Computed values

Within PBEsol + spin-orbit coupling, Hf2NbTe2 (I4/mmm) is found to have a plasma energy of 3.5 eV, a root mean square Fermi speed of 0.49 ×10⁶ m/s, a coupling weighted logarithmic mean phonon energy of 14 meV, a coupling weighted root mean square phonon energy of 16 meV, a lambda times mean square phonon energy of 89 meV² and a phonon energy below which half of lambda lies of 16 meV.
CaCu5-type LaCu<sub>5</sub> was studied in r2SCAN meta-GGA, where its plasma energy equals 5.1 eV, its root mean square Fermi speed equals 0.50 ×10⁶ m/s, its states of both spins at Fermi level equals 0.62 per eV per atom, its electron phonon coupling lambda equals 0.50, its transport electron phonon coupling equals 0.53 and its phonon energy below which half of the transport coupling lies equals 12 meV.
Within r2SCAN meta-GGA, Y5MgAg4 (P4/mmm) is found to have a plasma energy of 4.2 eV, a root mean square Fermi speed of 0.48 ×10⁶ m/s, a states of both spins at Fermi level of 0.70 per eV per atom, an electron phonon coupling lambda of 0.39, a transport electron phonon coupling of 0.44 and a phonon energy below which half of the transport coupling lies of 8.6 meV.
Within PBEsol + spin-orbit coupling, ScTe (P6<sub>3</sub>/mmc) is found to have a plasma energy of 2.2 eV, a root mean square Fermi speed of 0.28 ×10⁶ m/s, a coupling weighted logarithmic mean phonon energy of 13 meV, a coupling weighted root mean square phonon energy of 18 meV, a lambda times mean square phonon energy of 89 meV² and a phonon energy below which half of lambda lies of 14 meV.
Within r2SCAN meta-GGA, tetragonal YC2 (I4/mmm) is found to have a plasma energy of 7.0 eV, a root mean square Fermi speed of 1.02 ×10⁶ m/s, a coupling weighted logarithmic mean phonon energy of 25 meV, a coupling weighted root mean square phonon energy of 46 meV, a lambda times mean square phonon energy of 1200 meV² and a phonon energy below which half of lambda lies of 18 meV.
Within r2SCAN meta-GGA, TbNi4B (P6/mmm) is found to have a plasma energy of 3.6 eV, a root mean square Fermi speed of 0.42 ×10⁶ m/s, a states of both spins at Fermi level of 0.36 per eV per atom, an electron phonon coupling lambda of 0.23, a transport electron phonon coupling of 0.22 and a phonon energy below which half of the transport coupling lies of 16 meV.
Within PBEsol + spin-orbit coupling, WCoP2 (P63/mmc) is found to have a plasma energy (a) of 4.1 eV and a plasma energy (c) of 4.9 eV.
Within r2SCAN meta-GGA, CaNi<sub>3</sub>AgB (P6/mmm) is found to have a plasma energy of 3.8 eV, a root mean square Fermi speed of 0.51 ×10⁶ m/s, a states of both spins at Fermi level of 0.29 per eV per atom, an electron phonon coupling lambda of 0.16, a transport electron phonon coupling of 0.16 and a phonon energy below which half of the transport coupling lies of 21 meV.
TaW (Cm) was studied in PBEsol + spin-orbit coupling, where its plasma energy equals 6.7 eV, its root mean square Fermi speed equals 0.67 ×10⁶ m/s, its coupling weighted logarithmic mean phonon energy equals 17 meV, its coupling weighted root mean square phonon energy equals 18 meV, its lambda times mean square phonon energy equals 100 meV² and its phonon energy below which half of lambda lies equals 18 meV.
Within r2SCAN meta-GGA, Hf<sub>2</sub>V<sub>3</sub>Ir (R-3m) is found to have a plasma energy (a) of 3.0 eV and a plasma energy (c) of 3.4 eV.
Ni<sub>3</sub>Cu (P4/mmm) was studied in GGA-PBEsol, where its plasma energy (carriers by spin, each) equals 3.2 eV, its states at Fermi level (carriers by spin, each) equals 0.61 per eV per atom, its electron phonon coupling lambda (carriers by spin, each) equals 0.17 and its transport electron phonon coupling (carriers by spin, each) equals 0.18.
Ta<sub>3</sub>Al<sub>2</sub>C (P4<sub>1</sub>32) was studied in r2SCAN meta-GGA, where its plasma energy equals 2.2 eV, its root mean square Fermi speed equals 0.31 ×10⁶ m/s, its states of both spins at Fermi level equals 0.28 per eV per atom, its electron phonon coupling lambda equals 0.30, its transport electron phonon coupling equals 0.32 and its phonon energy below which half of the transport coupling lies equals 17 meV.
L12 VPd<sub>3</sub> was studied in GGA-PBEsol, where its plasma energy (carriers by spin, each) equals 2.9 eV, its states at Fermi level (carriers by spin, each) equals 0.69 per eV per atom, its electron phonon coupling lambda (carriers by spin, each) equals 0.48 and its transport electron phonon coupling (carriers by spin, each) equals 0.61.
Y<sub>4</sub>Sb<sub>3</sub>Te (Pmmm) was studied in r2SCAN meta-GGA, where its plasma energy equals 3.5 eV, its root mean square Fermi speed equals 0.75 ×10⁶ m/s, its coupling weighted logarithmic mean phonon energy equals 15 meV, its coupling weighted root mean square phonon energy equals 16 meV, its lambda times mean square phonon energy equals 48 meV² and its phonon energy below which half of lambda lies equals 17 meV.
Within r2SCAN meta-GGA, ZrRhIn<sub>5</sub> (P4/mmm) is found to have a plasma energy of 4.9 eV, a root mean square Fermi speed of 0.77 ×10⁶ m/s, a states of both spins at Fermi level of 0.34 per eV per atom, an electron phonon coupling lambda of 0.44, a transport electron phonon coupling of 0.43 and a phonon energy below which half of the transport coupling lies of 11 meV.
CaAuBi (F-43m) was studied in r2SCAN meta-GGA, where its plasma energy equals 1.7 eV, its root mean square Fermi speed equals 0.56 ×10⁶ m/s, its coupling weighted logarithmic mean phonon energy equals 9.5 meV, its coupling weighted root mean square phonon energy equals 12 meV, its lambda times mean square phonon energy equals 14 meV² and its phonon energy below which half of lambda lies equals 11 meV.
ordered Hf<sub>0.5</sub>Zr<sub>0.5</sub>C (P4/mmm) was studied in r2SCAN meta-GGA, where its plasma energy (a) equals 3.3 eV and its plasma energy (c) equals 3.4 eV.
Mo was studied in r2SCAN meta-GGA, where its plasma energy equals 8.7 eV, its root mean square Fermi speed equals 0.91 ×10⁶ m/s, its states of both spins at Fermi level equals 0.54 per eV per atom, its electron phonon coupling lambda equals 0.43, its transport electron phonon coupling equals 0.40 and its phonon energy below which half of the transport coupling lies equals 23 meV. Experiment gives Mo (Im-3m) a plasma energy of 7.2 eV (295 K, Drude fit) and an electron–phonon coupling constant of 0.41 (by McMillan's formula, inverted McMillan formula from Tc and the Debye temperature).
Within r2SCAN meta-GGA, Hf<sub>2</sub>Ni (I4/mcm) is found to have a plasma energy of 2.0 eV, a root mean square Fermi speed of 0.24 ×10⁶ m/s, a states of both spins at Fermi level of 0.48 per eV per atom, an electron phonon coupling lambda of 0.35, a transport electron phonon coupling of 0.36 and a phonon energy below which half of the transport coupling lies of 10 meV.
Within PBEsol + spin-orbit coupling, Li<sub>8</sub>Pb<sub>3</sub> (R-3m) is found to have a plasma energy of 3.8 eV, a root mean square Fermi speed of 0.69 ×10⁶ m/s, a coupling weighted logarithmic mean phonon energy of 12 meV, a coupling weighted root mean square phonon energy of 22 meV, a lambda times mean square phonon energy of 170 meV² and a phonon energy below which half of lambda lies of 7.6 meV.
Within r2SCAN meta-GGA, Y<sub>3</sub>Rh<sub>3</sub>Ga<sub>8</sub> (Immm) is found to have a plasma energy of 3.1 eV, a root mean square Fermi speed of 0.35 ×10⁶ m/s, a states of both spins at Fermi level of 0.54 per eV per atom, an electron phonon coupling lambda of 0.56, a transport electron phonon coupling of 0.54 and a phonon energy below which half of the transport coupling lies of 14 meV.
D022 HfGa3 (I4/mmm) was studied in r2SCAN meta-GGA, where its plasma energy equals 5.6 eV, its root mean square Fermi speed equals 0.91 ×10⁶ m/s, its states of both spins at Fermi level equals 0.24 per eV per atom, its electron phonon coupling lambda equals 0.29, its transport electron phonon coupling equals 0.31 and its phonon energy below which half of the transport coupling lies equals 15 meV.
Ir<sub>4</sub>SiP (P4/mmm) was studied in PBEsol + spin-orbit coupling, where its plasma energy equals 7.5 eV, its root mean square Fermi speed equals 0.68 ×10⁶ m/s, its states of both spins at Fermi level equals 0.68 per eV per atom, its electron phonon coupling lambda equals 0.40, its transport electron phonon coupling equals 0.44 and its phonon energy below which half of the transport coupling lies equals 16 meV.
Within PBEsol + spin-orbit coupling, HfI<sub>3</sub> (P6<sub>3</sub>/mcm) is found to have a plasma energy of 2.3 eV, a root mean square Fermi speed of 0.38 ×10⁶ m/s, a states of both spins at Fermi level of 0.53 per eV per atom, an electron phonon coupling lambda of 0.44, a transport electron phonon coupling of 0.70 and a phonon energy below which half of the transport coupling lies of 6.9 meV.